Simulation summary

Within PET-OMat-S (machine-learned potential), RuNiPt$_{2}$ in No. 123 is found to have a volume of 14 Å3/atom.

Within SevenNet-l3i5 (machine-learned potential), HfSiO$_{4}$ in No. 216 (+2% isotropic strain within the (001) plane) (remark: without LO-TO splitting) is found to have a highest-frequency Γ mode without LO–TO splitting of 1037 cm-1. In experiments on unstrained HfSiO4 (I41/amd), the highest zone-centre phonon is 1018 cm⁻¹ (Raman spectroscopy).

Within PBEsol, ThAu in No. 63 (+1.5% isotropic strain within the (001) plane) is found to have an average DOS within approximately ±0.2 eV of the Fermi level of 1.051 states/eV per atom, a ⟨v$_{F}$⟩ of 3.446 10⁵ m/s, a strain-induced change in total energy of 3.703 meV per atom and an average in-plane stress (tensile positive) of 1.575 GPa.

Within PBE0@PBE, wurtzite ZnS is found to have a theoretical band gap of 3.9 eV. In the lab, ZnS (P63mc) shows a band gap of 3.91 eV (2H, 2 K, gap at Gamma).

SrSbP in No. 129 was studied in PBEsol, where its volume equals 28 Å3/atom.

PtPdSi$_{2}$ in No. 26 (-2% isotropic strain within the (001) plane) was studied in PBE, where its largest Pt–ligand distance in the first coordination shell equals 2.970 Å and its ε$_{zz}$ (z normal to the (001) plane) equals 2.206 %.

Within PBEsol, Al$_{2}$TaNbO$_{8}$ in No. 30 (-0.75% isotropic strain within the (100) plane) (remark: doubtful) is found to have a hole effective mass (harmonic mean over directions) of 1.454 m₀.

Hf$_{2}$NiCu in No. 38 (-0.8% isotropic strain within the (010) plane) was studied in PBEsol, where its volume equals 16 Å3/atom.